Calculated properties

formula; symmetry; functional; result; expt.
MnSc2O2I4; No. 115; r²SCAN+rVV10; calculated minimum direct band gap 2.08 eV; -
NaAs2F7; No. 44; r²SCAN, on the structure from r²SCAN+rVV10; ε_∞ (r2SCAN) 2.43; -
V3O4; No. 43; r²SCAN+U; "max. atomic moment 1.70 Bohr magnetons; spontaneous magnetization 0.00 T; magnitude of the spin polarization at the Fermi level 0.0 %; magnetic energy difference ΔE = E_other − E_FM (lowest-energy other order) -97 meV per magnetic atom"; -
CoSbS3; No. 62; r²SCAN+rVV10; E_f -0.40 eV per atom; -
Na3RuO4; C2/m; DFT (r2SCAN); net magnetization 0.00 μB/atom; -
Lu2Zr2BS3; No. 164; DFT-PBE; cell volume per atom 18.1 A^3/atom; -
BeTi2O3; No. 189; r²SCAN+U; cell volume per atom 9.9 A^3/atom; -
La2PdCuGe6; No. 99; DFT (r2SCAN); E_f -0.58 eV per atom; -
Ag2TeS3; No. 2; r²SCAN+rVV10; cell volume per atom 20.6 A^3/atom; Ag2TeS3 (Cc): volume 22.90 Å³/atom (diffraction)
KMn3O6; No. 11; DFT (r2SCAN); cell volume per atom 14.4 A^3/atom; -
Cs2HgCl2; No. 129; r²SCAN+rVV10; "density 4.40 g/cm^3; energy above the convex hull of competing phases 115 meV per atom; cohesive energy per atom 2.74 eV per atom"; -
CsPaF6; No. 148; DFT-PBEsol; density 4.99 g/cm^3; -